How well do first-principles methods describe pyrochlore KOs2O6?

Lattice constant a: expt.: 10.099 Å (β-pyrochlore) | calculated: r2SCAN+D4 10.07 Å; PBE 10.19 Å; vdW-DF-cx 10.12 Å; BEEF-vdW 10.21 Å; PBE0 10.07 Å; r2SCAN 10.09 Å; r2SCAN+D3 10.07 Å; B3LYP 10.16 Å; PBEsol 10.07 Å; PBE+D3 10.14 Å; revPBE 10.24 Å; revTPSS 10.16 Å; HSE06 10.08 Å; LDA 10.01 Å
Band gap: expt.: 0 eV (a metal, no gap) | calculated: BLYP 0.00 eV; LDA 0.00 eV; PBEsol 0.00 eV; revTPSS 0.00 eV; vdW-DF3-opt2 0.00 eV; PBE 0.00 eV; revPBE 0.00 eV; HSE06 0.00 eV; optB88-vdW 0.00 eV; r2SCAN 0.00 eV; optB86b-vdW 0.00 eV; PBE+D3 0.00 eV; r2SCAN+D4 0.00 eV; PBE0 0.00 eV
Volume: expt.: 14.25 Å³/atom (diffraction) | calculated: LAK 14.57 Å³/atom; r2SCAN+rVV10 14.13 Å³/atom; MS2 14.28 Å³/atom; HSE06 14.21 Å³/atom; PBE 14.67 Å³/atom; HSEsol 13.95 Å³/atom; LDA 13.93 Å³/atom; r2SCAN 14.26 Å³/atom; SCAN 14.12 Å³/atom; BEEF-vdW 14.8 Å³/atom; r2SCAN0 14.03 Å³/atom; RPBE 14.98 Å³/atom; PBE+D3 14.49 Å³/atom; PBE0 14.2 Å³/atom
Debye temperature: expt.: 280 K (β-pyrochlore) | calculated: LDA 482 K; PBE 475 K; r2SCAN+D4 473 K; PBEsol 482 K; vdW-DF3-opt2 475 K; RPBE 471 K; rev-vdW-DF2 475 K; BEEF-vdW 470 K; revPBE+D3 478 K; PBE+D3 478 K; r2SCAN+D3 473 K; vdW-DF-cx 481 K; MS2 486 K; optB88-vdW 473 K